Calculated properties

- Ag<sub>2</sub>SbInSe<sub>4</sub> (Ama2): MACE-MPA-0 (machine-learned potential) energy of formation -0.2 eV per atom
- Ru<sub>2</sub>Cu<sub>4</sub>Al<sub>5</sub>In<sub>3</sub> (C2): PBEsol+DMFT largest lasting moment of a d shell in the paramagnet 0.075 μB, largest instantaneous moment of a d shell 1.359 μB, mass enhancement of the quasiparticles 1.063
- Bi4Te4SeS (P2/m), -2.25% uniaxial strain along [010]: HSE06+D3 calculated smallest direct gap 0.787 eV, energy relative to the unstrained cell 3.354 meV/atom, uniaxial stress, positive in tension -1.483 GPa
- Ca3Ga3Si2TaO14 (P321): hybrid DFT (HSE06) calculated smallest direct gap 5.963 eV
- Mg<sub>4</sub>SSe<sub>2</sub>Te (C222), +0.8% axial strain in the [001] direction: DFT (r2SCAN) volume 27 Å³ per atom
- NiAs-type titanium monotelluride, pressure: 1.5 GPa: r2SCAN+D3(BJ)-ATM volume 21 Å³ per atom [experiment: TiTe (P63/mmc) at ambient pressure: volume 20.34 Å³/atom (diffraction)]
- RaPdCl<sub>6</sub> (R-3m): hybrid DFT (HSE06) volume 27 Å³ per atom
- LuCo<sub>2</sub>Ga<sub>2</sub> (I4/mmm): optB86b-vdW density of states within about 0.2 eV of the Fermi level 0.536 states/eV per atom
- Ti2Cr2C3 (R-3m): hybrid DFT (HSE06) (remark: doubtful: a missing or small moment may come from starting with too little spin, or none) volume 10 Å³ per atom
- Cs<sub>2</sub>NiF<sub>5</sub> (P4/mmm): DFT (PBEsol) bulk modulus 26 GPa
- C20H20S2 (P-1), at 2 GPa: SCC-DFTB+LJ (tight binding) (remark: doubtful) hole mass (harmonic mean over directions) 6.750 m_e
- HfZrFe<sub>4</sub> (P-3m1): DFT (PBEsol) elastic constant C13 112.3 GPa, elastic constant C33 314.6 GPa, elastic constant C44 72.47 GPa, largest spin moment on one atom 1.677 μB, Poisson's ratio (Hill average) 0.298, longitudinal speed of sound in a polycrystal 5.237 km/s
- Mg<sub>2</sub>CdZnO<sub>4</sub> (Pm), -0.8% axial strain in the [100] direction: DFT (PBEsol) volume 13 Å³ per atom
- HfFe5 (F-43m): DFT (LDA) bulk modulus 206 GPa
- NbCr<sub>2</sub>Se<sub>5</sub>S (Cm), ε = +1% along [010], all other strain components zero: PBEsol+DMFT largest lasting moment of a d shell in the paramagnet 2.802 μB, largest instantaneous moment of a d shell 3.131 μB
- InPbSb (P6<sub>3</sub>mc), +3% biaxial strain in (0001), no Poisson relaxation: TM (remark: doubtful) density of states within about 0.2 eV of the Fermi level 0.425 states/eV per atom
- Mg5SSeTe3 (R3m): PET-MAD-S 1.6 (machine-learned potential) elastic constant C44 12.85 GPa, Poisson's ratio (Hill average) 0.333, longitudinal speed of sound in a polycrystal 4.216 km/s, transverse speed of sound in a polycrystal 2.108 km/s, elastic Debye temperature 227.2 K
- InB<sub>2</sub>NAs<sub>2</sub> (P3m1): DFT (PBEsol) energy of formation 0.1 eV per atom
- K2PdCd2Cl8 (C2/m): DFT (PBEsol) volume 25 Å³ per atom
- Al<sub>2</sub>PAs (R3m), (10-10)-plane biaxial strain: -1.6%: DSH calculated band gap 2.1 eV
- carbon disulfide (Pnma), pressure: 2 GPa: rVV10 volume 22 Å³ per atom
- Pd<sub>3</sub>Se<sub>4</sub> (C2/m): optB88-vdW density of states within about 0.2 eV of the Fermi level 0.469 states/eV per atom
- PbMgSe<sub>2</sub> (P4/mmm): MACE-MPA-0 (machine-learned potential) energy of formation -0.5 eV per atom
- Ir<sub>2</sub>Ga<sub>5</sub> (C2/c): r2SCAN+SOC density of states within about 0.4 eV of the Fermi level 0.173 states/eV per atom